When trigonal Pt₂SSe₅Ti in P3m1 is calculated with GFN1-xTB (tight binding) (remark: doubtful: it relaxed to a cell whose proportions differ from the given one's by over 8%), the density of states within about 0.2 eV of the Fermi energy is 1.173 states/eV per atom.
When tetragonal Al₃MgSr in I-4m2 is calculated with HISS, the cell volume per atom is 23.5 Å3/atom.
When Sr6SiGeO2 in P4/mmm is calculated with DFT-r2SCAN, the cell volume per atom is 25.7 Å3/atom.
When monoclinic Ag₂CuNiSn₄ in C2/m is calculated with SevenNet-l3i5 (machine-learned potential), the cell volume per atom is 21.3 Å3/atom.
We ran rev-vdW-DF2 on rhombohedral InSb₃Te₆ in R-3m (R-3m ordering, 17% unlike pairs) and found that its cell volume per atom is 32.3 Å3/atom.
When orthorhombic Ba₂Ca₂LiZn in Amm2 is calculated with PET-OMat-S (machine-learned potential), the Hill-averaged shear modulus G_H is 8.92 GPa, the VRH-averaged elastic modulus E is 22.13 GPa, the polycrystalline Poisson's ratio ν (Hill average) is 0.240, the speed of sound (longitudinal, polycrystalline) is 3.004 km s⁻¹, the transverse sound velocity v_t of the polycrystalline aggregate is 1.757 km s⁻¹ and the Debye temperature (elastic) is 168.4 K.
When monoclinic Br₈C₁₀N₂ in P2₁/c is calculated with r2SCAN+D3(BJ)-ATM, the hole effective mass m_h* harmonically averaged over directions is 3.754 m0.
We ran DFT-r2SCAN on beta-USi2 in P6/mmm (remark: doubtful: the cell isn't fully relaxed) and found that its net spin moment is 0.75 μB/atom.
We ran DFT-HSE06 on La4PdO7 in C2/m (-1% uniaxial strain along [001]) and found that its computed smallest direct gap is 2.577 eV, its E_strain is 0.643 meV/atom and its uniaxial normal stress (compression negative) is -1.192 GPa.
We ran DFT-PBEsol on monoclinic HfPtS₈Sn₂ in C2/m and found that its computed smallest direct gap is 0.750 eV.
When monoclinic C₁₀H₈N₂S₂ in P2₁/c (under 0.5 GPa) is calculated with r2SCAN+D3(BJ), the computed bandgap is 2.89 eV.
We ran DFT-r2SCAN on monoclinic AgCuO₂ in P2₁/c (+5.4% [100]/[010] shear strain) and found that its mean nearest-neighbour distance is 1.931 Å, its minimum first-shell coordination distance d_min of Cu is 1.850 Å and its first-shell Cu bond distance (max.) is 1.883 Å.
We ran MACE-MPA-0 (machine-learned potential) on monoclinic HfIrO₆Sr₂ in C2/m and found that its B_0 is 156 GPa.
We ran DFT-PBEsol on tetragonal Fe₂Mg₄Rh₈ScZr in I4/mmm and found that its net spin moment is 0.52 μB/atom.
Experiment gives Co2LaSi2 (I4/mmm) a volume of 16.27 Å³/atom (diffraction). We ran DFT-PBEsol on ThCr2Si2-type Co₂LaSi₂ in I4/mmm and found that its cell volume per atom is 15.6 Å3/atom.
Experimentally, unstrained InGaZnO4 (R-3m) has a band gap of 3.5 eV (single crystal). We ran DSH on InGaZnO4 in R3m (+1.5% biaxial strain in the (11-20) plane) and found that its computed smallest direct gap is 3.919 eV.
We ran r2SCAN+rVV10 on orthorhombic CF₄ in Cmc2₁ (under 2 GPa) and found that its electron band mass is 0.65 m0.
When cubic F₃TlYb in Pm-3m is calculated with DFT-r2SCAN, the electron band mass is 0.45 m0.
When monoclinic CrMo₅N₆ in C2/m (in the Hf₅CrN₆ lattice) is calculated with DFT (LDA), the density of states within about 0.4 eV of the Fermi energy is 0.733 states/eV per atom, the degree of spin polarisation around E_F is 15.82 % and the max. atomic spin moment m_s is 2.691 μ_B.
When tetragonal WZr₈ in I4/mmm ((001) biaxial strain, ε = -1%) is calculated with DFT-PBEsol, the density of states within about 0.2 eV of the Fermi energy is 1.554 states/eV per atom, the E_strain is 1.466 meV/atom and the direction-averaged in-plane stress σ_ip (positive for tension) is -1.006 GPa.
As measured, V2GaSn2 (Cmce) has a volume of 17.69 Å³/atom (diffraction). We ran DFT-PBE on V2GaSn2 in Cmce and found that its cell volume per atom is 17.9 Å3/atom.
When TaNbAs2 in Imm2 (+2.4% biaxial strain in the (001) plane) is calculated with mBJ, the computed bandgap is 0.00 eV.
We ran DFT-HSE06 on Rb2CuAgHfTe4 in C222 (at 2 GPa) and found that its cell volume per atom is 31.6 Å3/atom.
We ran DFT-PBEsol on PbLiSeF in P4/nmm and found that its cell volume per atom is 18.7 Å3/atom.